First-principles data

cupric oxide (P4_2/mmc) (temperature: 300) was studied in Boltzmann equation in PET-OMat, on a structure that the potential relaxed and DFT didn't, where its Tr(κL)/3 at 300 K (BTE, ML interatomic potential) equals 27.59 W/(m K), its κph at 300 K along the most thermally conductive direction, from the BTE using a machine learning potential (MLP) equals 29.50 W/(m K), its LTC in the most thermally resistive direction at 300 K from the phonon Boltzmann equation with MLIP force constants equals 23.77 W/(m K), its ratio of κL along the most conductive direction to that along the least conductive at 300 K (Boltzmann transport, ML interatomic potential) equals 1.24, its direction-averaged LTC in the isotopically pure limit at 300 K (MLP-based phonon BTE) equals 28.16 W/(m K) and its mean frequency-normalised phonon linewidth at 300 K from MLIP-based Boltzmann transport equals 1.46 %. Measurements on CuO (C2/c) find a thermal conductivity of 17.65 W/(m K) (300 K). Within r2SCAN, Sr2OBr2 (Ibam) is found to have a ΔHf of -2.68 eV/atom. molybdenum oxytetrafluoride (P4/n) was studied in r2SCAN, where its volume equals 14.4 Å^3/atom. As measured, MoOF4 (P21/c) has a volume of 15.25 Å³/atom (diffraction). Tl4CdNb2O8 (C2) was studied in HSE06, where its total magnetic moment per atom equals 0.00 Bohr magnetons per atom. Cs4HgGa12Sb6P4 (I-42m) was studied in strained cells' levels (r2SCAN, without spin-orbit coupling), where its CBM deformation potential E_def equals 2.7 eV. HHfIr3 (R3m) was studied in r2SCAN, where its volume equals 12.9 Å^3/atom. Within r2SCANh, Ge2O6W (Cc) is found to have a ΔHf of -1.81 eV/atom. Within r2SCAN+rVV10, CdCsRbSe4Si (I222) is found to have a total magnetic moment per atom of 0.00 Bohr magnetons per atom.